crystal, symmetry, system, method, remark, result, observed
AuIn4Sb5, R-3m, in the unit cell of In4GaSb5, r2SCAN, doubtful, N(E) within ~0.2 eV of EF 0.505 states/eV per atom, -
InSiGe2C3N, Pm, -, HSE06, -, conduction-band effective mass 0.36 m₀, -
Ga4PAsBiSb, Pm, -, PET-MAD-S 1.6+D3(BJ) (machine-learned potential), -, formation enthalpy -0.22 eV atom⁻¹, -
HfNbO4, I-4m2, -, PBEsol+DMFT, -, max. long-lived d moment (PM state) 0.612 μB; max. d-shell μ_inst 1.486 μB; m*/m_band 1.785, -
Al5NiMn4, P4/mmm, +2% (100) biaxial strain, r2SCAN, -, volume 13.5 Å³ per atom, -
gamma-tungstia, -, -, r2SCAN, -, conduction-band effective mass 0.45 m₀, "electron mass = 0.9 m_e (298 K, approximate value)"
AlB2-type molybdenum diboride, -, -1.5% (11-20) biaxial strain, r2SCAN, -, unit-cell parameter a 2.990 Å; c 3.275 Å; crystallographic density Dx 7.610 g/cm3; mean distance to the closest neighbouring atom 1.937 Å; d_min(Mo–first shell) 2.370 Å; distance from molybdenum to the furthest atom in its first coordination sphere 2.396 Å, "unstrained MoB2 (P6/mmm): a = 3.039, c = 3.055 Å (diffraction); unstrained MoB2 (hexagonal, P6/mmm): density = 8 g/cm³"
Ga2Ca2O5, Ima2, -, HSEsol, -, calculated Eg 3.85 eV, -
BaMnAs, P4/nmm, at 4.5 GPa, HSE06, doubtful: it relaxed to a cell whose proportions differ from the given one's by over 8%, N(E) within ~0.2 eV of EF 0.357 states/eV per atom; spin polarisation near the Fermi level -88.65 %; Voigt–Reuss–Hill shear modulus 12.85 GPa; modulus of elasticity (Hill average) 35.17 GPa; c11 96.85 GPa; c12 17.49 GPa, -
BeSe2, Pnnm, -, SCAN, -, calculated min. direct gap 0.835 eV, -
CdAg6Ge, P4/mmm, -, HSE06, -, volume 18.0 Å³ per atom, -
L12 PtNi3, Pm-3m, +2% biaxial strain in the (111) plane, PBEsol+DMFT, -, max. long-lived d moment (PM state) 0.331 μB; max. d-shell μ_inst 1.057 μB; m*/m_band 2.016, -